Computed values

Task: estimate the GGA-PBE result for Na4BiSb3Se8 [R-3m, no. 166].
Answer: cell volume per atom 27 Å3/atom

Q: What does GGA-PBE give for WMoSb2 [P-6m2, no. 187]?
A: The cell volume per atom is 20 Å3/atom.

Q: What does BLYP give for V [Im-3m]?
A: The cell volume per atom is 14 Å3/atom.
Experimentally, V (Im-3m) has a volume of 13.85 Å³/atom (300 K, diffraction).

Task: estimate the GGA-PBEsol result for rock-salt hafnium nitride.
Answer: cell volume per atom 11 Å3/atom
As measured, HfN (Fm-3m) has a volume of 11.53 Å³/atom (diffraction).

Task: estimate the LDA result for CdHgSSe [P3m1, no. 156].
Answer: cell volume per atom 26 Å3/atom

Q: What does MACE-MPA-0+D3(BJ) (machine-learned potential) give for ZrTiN2Cl2 [Pmm2]?
A: The cell volume per atom is 18 Å3/atom.

Q: What does GGA-PBEsol give for Cd6TeSSe4 [Cm, no. 8]?
A: The cell volume per atom is 29 Å3/atom.

Task: estimate the GGA-PBE result for Be6TeSe5 [Cm, no. 8].
Answer: cell volume per atom 18 Å3/atom

Q: What does LDA give for Cd2Zn3S3Se2 [R3m, no. 160]?
A: The cell volume per atom is 22 Å3/atom.

Q: What does PET-OMAD-S (machine-learned potential) give for Al3Sb2P [I-4m2]?
A: The cell volume per atom is 26 Å3/atom.

Q: What does PET-OMAD-S (machine-learned potential) give for SnPbSi3Ge5 [Cm]?
A: The cell volume per atom is 24 Å3/atom.

Task: estimate the GGA-PBEsol result for orthorhombic osmium diboride.
Answer: cell volume per atom 9 Å3/atom
Measurements on it find a volume of 9.14 Å³/atom (diffraction).

Task: estimate the SevenNet-0 (machine-learned potential) result for PdMg3 [Pm-3m, no. 221].
Answer: cell volume per atom 18 Å3/atom
Measurements on PdMg3 (P63cm) find a volume of 19.39 Å³/atom (293 K, diffraction).

Task: estimate the GGA-PBE result for Co2TiSnO6 [R3, no. 146].
Answer: cell volume per atom 11 Å3/atom

Task: estimate the LDA result for MnCoSi [Pnma, no. 62].
Answer: cell volume per atom 11 Å3/atom
Experimentally, it has a volume of 12.34 Å³/atom (diffraction).

Task: estimate the MACE-MPA-0 (machine-learned potential) result for In4GaPAs4 [I-4m2, no. 119].
Answer: cell volume per atom 28 Å3/atom

Q: What does GGA-PBEsol give for Al3GaP4 [Cm, no. 8]?
A: The cell volume per atom is 20 Å3/atom.

Q: What does PET-OMat-S (machine-learned potential) give for AgCuAs2S2 [Pmn21]?
A: The cell volume per atom is 22 Å3/atom.

Q: What does PBE+D3(BJ) give for HfSTe [P3m1]?
A: The cell volume per atom is 25 Å3/atom.

Q: What does GGA-PBE give for Cs2SnPbI6 [P4/m]?
A: The cell volume per atom is 50 Å3/atom.

Task: estimate the GGA-PBE result for NaIn3 [Fm-3m, no. 225].
Answer: cell volume per atom 27 Å3/atom

Task: estimate the r²SCAN+rVV10 result for GeSb2Se2Te2 [R3m].
Answer: cell volume per atom 29 Å3/atom

Task: estimate the PET-OMat-S (machine-learned potential) result for antifluorite potassium hexachloroplatinate [Fm-3m, no. 225].
Answer: cell volume per atom 28 Å3/atom
When it is measured, the volume is 25.28 Å³/atom (120 K, diffraction).

Task: estimate the MACE-MPA-0 (machine-learned potential) result for CoPtAgAl [F-43m, no. 216].
Answer: cell volume per atom 15 Å3/atom